AlB₂N₃ (P6₃mc)
functional: DFT-PBEsol
frequency of the lowest Γ-point optical mode (negative values denote imaginary frequencies): 119.9 cm⁻¹
Tr(κ_L)/3 at 300 K: 102.5 W m-1 K-1
phonon thermal conductivity perpendicular to the c-axis at 300 K: 121.5 W m-1 K-1
lattice contribution to the c-axis thermal conductivity at 300 K: 64.42 W m-1 K-1
orientation-averaged phonon thermal conductivity at 300 K for isotopically pure material: 108.5 W m-1 K-1

In2Se (R-3m)
functional: BLYP
V/N: 37.2 A^3/atom

Ti₂Si (P6₃/mmc)
functional: MS1
E_f: -0.57 eV/atom

SnGeO₃ (R3)
functional: r2SCAN+rVV10
V/N: 14.9 A^3/atom

Mn₂SnSe₄ (P2/m)
functional: DFT-r2SCAN
net spin moment: 0.00 μ_B/atom

Cs3Au2I (P4/mmm)
functional: DFT-r2SCAN
effective mass of electrons: 0.39 m_0

PtCu (P4/nmm)
functional: DFT-r2SCAN
ρ_0λ within the basal plane: 6.278 10⁻¹⁶ Ω m²
(ρλ)_c: 12.69 10⁻¹⁶ Ω m²

Cd₃Zn₂Te₅ (I4̄m2)
functional: PET-OMAD-S (machine-learned potential)
modulus of rigidity (Hill average): 17.22 GPa
E_Hill: 45.49 GPa
elastic constant C11: 68.42 GPa
elastic constant C12: 22.04 GPa
elastic constant C13: 35.83 GPa
elastic constant C33: 57.78 GPa

vanadium(IV) sulfide (VS₂) (P6₃mc)
functional: rVV10
remark: not the ground state; doubtful; without LO-TO splitting
maximum zone-center phonon frequency (no LO-TO splitting): 422 cm⁻¹
observed: VS2 (P-3m1): highest zone-centre phonon = 390 cm⁻¹ (powder, 5 K, far-infrared absorption in a CsI pellet)

Ga6N2P2SbAs (P1)
functional: HSE12s
density of states within about 0.4 eV of the Fermi energy: 0.027 states/eV per atom

NiPtAl2 (P4/mmm), -0.8% uniaxial strain along [001]
functional: DFT-r2SCAN
V/N: 13.2 A^3/atom

SiGe₃N₄ (Pm)
functional: DFT-HSE06
directionally averaged hole effective mass (harmonic mean): 0.325 m_0
enthalpy of mixing ΔH_mix from the Pnnm end members SiN and GeN: 3.680 meV/atom

Ga₃AlP₄ (P3m1)
functional: PET-OMAD-S (machine-learned potential)
E_f: -0.44 eV/atom

Ti2TaGe (Fm-3m)
functional: RPA@r2SCAN
E_f: -0.25 eV/atom

NaAuBaTeSe (P2), uniaxial [010] strain of -0.8%
functional: DFT-r2SCAN
a: 7.731 Å
b-axis lattice constant: 5.139 Å
cell parameter along the c axis: 8.626 Å
mass density: 5.679 g cm⁻³
nearest-neighbor distance averaged over all atoms: 2.756 Å
minimum first-shell distance around Na: 3.028 Å

aluminium monosulfide (AlS) (P6₃/mmc), at 3 GPa
functional: optPBE-vdW
theoretical minimum direct band gap: 2.402 eV

Cd₃Sn (Pm3̄m)
functional: DFT-PBEsol
V/N: 22.7 A^3/atom

K₂BaSnI₆ (R3)
functional: DFT-r2SCAN
a: 8.698 Å
cell parameter along the c axis: 22.52 Å
mass density: 3.699 g cm⁻³
nearest-neighbor distance averaged over all atoms: 3.285 Å
average nearest-neighbor distance around K (CN = 6): 3.558 Å

Rb2HfCl6 (P-3m1)
functional: evGW0@r2SCAN
theoretical E_g: 7.40 eV

Ag₂CuGeS₄ (I4̄)
functional: vdW-DF2
V/N: 24.0 A^3/atom

full-Heusler NbFe₂Al (Fm3̄m), -2% (110) biaxial strain
functional: SevenNet-l3i5 (machine-learned potential)
V/N: 12.8 A^3/atom

Ta5W3 (P4/mmm)
functional: DFT-HSE06
density of states within about 0.2 eV of the Fermi energy: 0.751 states/eV per atom

ZrIr5P (P4/mmm)
functional: DFT-HSE06
theoretical E_g: 0.00 eV

TiZr₂Se₃S₃ (P1)
functional: r2SCAN+D3(BJ)
E_f: -1.62 eV/atom